DFT results

tetragonal Mg<sub>4</sub>Zn<sub>3</sub>O<sub>7</sub> [I4/mmm], (001) biaxial strain, ε = -1.5% by PET-OMat-S (machine-learned potential) → Tr(κ<sub>L</sub>)/3 at room temperature 8.762 W m⁻¹ K⁻¹, κ<sub>L</sub> perpendicular to c at room temperature 10.57 W m⁻¹ K⁻¹, average lattice thermal conductivity of the isotopically pure crystal at room temperature 8.976 W m⁻¹ K⁻¹
rhombohedral Mg<sub>6</sub>ZnO<sub>7</sub> [R-3m] by r²SCAN → Tr(κ<sub>L</sub>)/3 at room temperature 17.49 W m⁻¹ K⁻¹, κ<sub>L</sub> perpendicular to c at room temperature 20.88 W m⁻¹ K⁻¹, lattice thermal conductivity parallel to c (300 K) 10.73 W m⁻¹ K⁻¹, average lattice thermal conductivity of the isotopically pure crystal at room temperature 18.60 W m⁻¹ K⁻¹
monoclinic LiO (dilithium peroxide) [C2/m], -3.6% [010] uniaxial strain by PET-OMat-S+D3(BJ) (machine-learned potential) → Tr(κ<sub>L</sub>)/3 at room temperature 14.93 W m⁻¹ K⁻¹, average lattice thermal conductivity of the isotopically pure crystal at room temperature 15.06 W m⁻¹ K⁻¹
KTaO3 [Pm-3m], started as Pm-3m by PET-OMat-S (machine-learned potential) → Tr(κ<sub>L</sub>)/3 at room temperature 10.82 W m⁻¹ K⁻¹, average lattice thermal conductivity of the isotopically pure crystal at room temperature 10.87 W m⁻¹ K⁻¹; vs observed: thermal conductivity = 13.1 W/(m K) (300 K)
α-gallium sesquioxide by PET-OMAD-S (machine-learned potential) → Tr(κ<sub>L</sub>)/3 at room temperature 13.71 W m⁻¹ K⁻¹, κ<sub>L</sub> perpendicular to c at room temperature 12.65 W m⁻¹ K⁻¹, lattice thermal conductivity parallel to c (300 K) 15.85 W m⁻¹ K⁻¹, average lattice thermal conductivity of the isotopically pure crystal at room temperature 13.83 W m⁻¹ K⁻¹; vs observed: Ga2O3 (β, C2/m): thermal conductivity = 21 W/(m K)
stannite Cu2ZnGeSe4 [I-42m] by PET-MAD-S 1.6 (machine-learned potential) → Tr(κ<sub>L</sub>)/3 at room temperature 6.160 W m⁻¹ K⁻¹, κ<sub>L</sub> perpendicular to c at room temperature 6.249 W m⁻¹ K⁻¹, lattice thermal conductivity parallel to c (300 K) 5.983 W m⁻¹ K⁻¹, average lattice thermal conductivity of the isotopically pure crystal at room temperature 6.244 W m⁻¹ K⁻¹; vs observed: Cu2ZnGeSe4 (phase not stated): thermal conductivity = 3.21 W/(m K) (300 K)
Hg5Se4Te [R3m] by GGA-PBEsol (remark: doubtful: two programs disagree under PBEsol) → Tr(κ<sub>L</sub>)/3 at room temperature 0.883 W m⁻¹ K⁻¹, κ<sub>L</sub> perpendicular to c at room temperature 0.931 W m⁻¹ K⁻¹, lattice thermal conductivity parallel to c (300 K) 0.787 W m⁻¹ K⁻¹, average lattice thermal conductivity of the isotopically pure crystal at room temperature 0.886 W m⁻¹ K⁻¹; vs observed: HgTe0.2Se0.8 (alloy, zincblende, F-43m): thermal conductivity = 0.74 W/(m K) (polycrystal, 293 K, lattice part)
zincblende indium monoantimonide, under 2 GPa by PET-OMAD-S+D3(BJ) (machine-learned potential) → Tr(κ<sub>L</sub>)/3 at room temperature 11.18 W m⁻¹ K⁻¹, average lattice thermal conductivity of the isotopically pure crystal at room temperature 11.24 W m⁻¹ K⁻¹; vs observed: InSb (F-43m): thermal conductivity = 0.16 W/(cm K) (300 K, lattice part, n-type)
cubic Ca<sub>5</sub>Mg<sub>3</sub>Si<sub>4</sub> [P-43m] by PET-OMAD-S (machine-learned potential) → Tr(κ<sub>L</sub>)/3 at room temperature 3.046 W m⁻¹ K⁻¹, average lattice thermal conductivity of the isotopically pure crystal at room temperature 3.074 W m⁻¹ K⁻¹
half-Heusler HfPtGe [F-43m], at 15 GPa by PET-OMat-S (machine-learned potential) → Tr(κ<sub>L</sub>)/3 at room temperature 20.55 W m⁻¹ K⁻¹, average lattice thermal conductivity of the isotopically pure crystal at room temperature 20.98 W m⁻¹ K⁻¹
tetragonal Al<sub>2</sub>S<sub>3</sub> (dialuminum trisulfide) [I4<sub>1</sub>md] by PET-MAD-S 1.6+D3(BJ) (machine-learned potential) → Tr(κ<sub>L</sub>)/3 at room temperature 8.701 W m⁻¹ K⁻¹, κ<sub>L</sub> perpendicular to c at room temperature 8.686 W m⁻¹ K⁻¹, lattice thermal conductivity parallel to c (300 K) 8.733 W m⁻¹ K⁻¹, average lattice thermal conductivity of the isotopically pure crystal at room temperature 8.752 W m⁻¹ K⁻¹
orthorhombic Al<sub>4</sub>P<sub>2</sub>AsSb [Pmm2], under 0.5 GPa by PET-OMAD-S+D3(BJ) (machine-learned potential) → Tr(κ<sub>L</sub>)/3 at room temperature 26.12 W m⁻¹ K⁻¹, average lattice thermal conductivity of the isotopically pure crystal at room temperature 26.43 W m⁻¹ K⁻¹